Computed values

Sn2CaS5 [Pmmn] by GW (G₀W₀@PBEsol) => calculated band gap 2.33 eV
(010)-oriented β-GaAgO2 surface, 7.1 Å film by HSE06 => calculated band gap 2.13 eV [lab value: bulk GaAgO2 (Pna21): band gap 2.2 eV (powder)]
ordered HfSe1.2Te0.8 [Cm], two-dimensional crystal, 2 layers by rVV10 => calculated band gap 0.00 eV
InSb3S6 [Cmc21] by TASK => calculated band gap 2.17 eV
Cu2InAlS2Se2 [C2] by r2SCAN => calculated band gap 0.93 eV
(101)-oriented In2Pd4La surface [I4/mmm], 13.1 Å film by HSE06 => calculated band gap 0.00 eV
(10-10)-oriented IrLa2 surface [P-3m1], 7.3 Å film by r2SCAN+SOC => calculated band gap 0.00 eV
TaSe2 [C2/m] by MS-PBEl => calculated band gap 0.00 eV [lab value: TaSe2 (2H, P63/mmc): band gap 0 eV (a metal, no gap)]
(100)-oriented Ag4BaSb2 surface [P42/mnm], 4.2 Å film by WC => calculated band gap 0.00 eV
VPt3 [Pm-3m], (311) surface, 5.8 Å film by PBEsol => calculated band gap 0.00 eV
(001)-oriented SnRuLa surface [C2/m], 19.9 Å film by r2SCAN+SOC => calculated band gap 0.00 eV
(110)-oriented chalcopyrite AlLiTe2 surface, 6.7 Å film by PBEsol => calculated band gap 1.78 eV
(10-10)-oriented NiZr2P2 surface [P63/mmc], 9.7 Å film by HSE06 => calculated band gap 0.00 eV
(10-10)-oriented Al3AgSc3Ge2 surface [P-62m], 11.7 Å film by r2SCAN => calculated band gap 0.00 eV
Ga4YLaCa2Ge4 [C2/m] by HISS => calculated band gap 0.00 eV
PbSnBeMgAs4 [I-4] by r2SCAN => calculated band gap 0.57 eV